Computed values

At the r2SCAN level, CuAu-type CuInS2 shows a density of 4.744 g cm⁻³, a mean NN distance of 2.357 Å, a lattice parameter along the a axis of 3.933 Å, a c lattice constant of 5.489 Å and a min. NN distance for Cu of 2.313 Å. Experiment gives CuInS2 (P-4m2) a = 3.932, c = 5.498 Å (single crystal, single-crystal X-ray diffraction). Experiment gives CuInS2 (roquesite, chalcopyrite type, I-42d) a density of 4.74 g/cm³ (from X-ray cell).
According to OFR2, W2GaC in R3m has a mean density of states in a window of roughly ±0.2 eV centred on E_F of 0.548 states/eV per atom and an average v_F of 3.973 10⁵ m/s.